We ran HSE06 hybrid DFT on Ag2BiBr2F3 (P-1) and found that its volume is 26.0 Å³/atom.
We ran r2SCAN meta-GGA on Ag3Ga2Te5 (Imm2) and found that its volume is 30.7 Å³/atom.
When pyrochlore La2Ce2O7 is calculated with r2SCAN meta-GGA, the volume is 15.9 Å³/atom.
We ran r2SCAN meta-GGA on MgTiTeO6 (P321) and found that its volume is 10.7 Å³/atom.
When Pd5Tl3 (C2/c) is calculated with r2SCAN meta-GGA, the volume is 18.4 Å³/atom.
We ran r2SCAN+rVV10 on LiBa2ScSi2 (P-4m2) and found that its volume is 27.8 Å³/atom.
We ran r2SCAN meta-GGA on ScZr6N8 (Fm-3m) and found that its volume is 12.5 Å³/atom.
We ran r2SCAN meta-GGA on HfAuGa (P63mc) and found that its volume is 18.2 Å³/atom.
When ZnNiP2S6 (P21) is calculated with r2SCAN+rVV10, the volume is 19.1 Å³/atom.
When K3SbO (Cm) is calculated with r2SCAN+rVV10, the volume is 30.0 Å³/atom.
We ran r2SCANh on IrTa7Nb7ReO40 (Cm) and found that its volume is 17.7 Å³/atom.
When Pb2ZnSF4 (Pm) is calculated with r2SCAN meta-GGA, the volume is 16.3 Å³/atom.
When K3Mn2F7 (I4/mmm) is calculated with r2SCAN+rVV10, the volume is 15.4 Å³/atom.
We ran HSE06+D3 on BiCuF8 (P-1) and found that its volume is 13.9 Å³/atom.
We ran r2SCAN meta-GGA on CuInSeS (I212121) and found that its volume is 22.8 Å³/atom.
When NaTaN2 (R-3m) is calculated with r2SCAN+rVV10, the volume is 11.8 Å³/atom.
When CsAs2S3 (Pmmn) is calculated with r2SCAN+rVV10, the volume is 30.9 Å³/atom.
We ran r2SCANh on Zn16SbP7N24 (Pm) and found that its volume is 10.7 Å³/atom.
When RbSnSb (P63mc) is calculated with r2SCAN+rVV10, the volume is 38.2 Å³/atom.
We ran r2SCAN+rVV10 on MgWN2 (P63/mmc) and found that its volume is 9.6 Å³/atom.
Measurements on MoO3 (Pnma) find a volume of 12.69 Å³/atom (diffraction). When MoO3 (P63/m) is calculated with r2SCAN+U+rVV10, the volume is 15.0 Å³/atom.
When BeV2O6 (P-1) is calculated with r2SCANh, the volume is 14.9 Å³/atom.
We ran r2SCAN meta-GGA on LiTi4S8 (F-43m) and found that its volume is 19.3 Å³/atom.
When Lu2YC (R-3m) is calculated with r2SCAN+D4, the volume is 23.5 Å³/atom.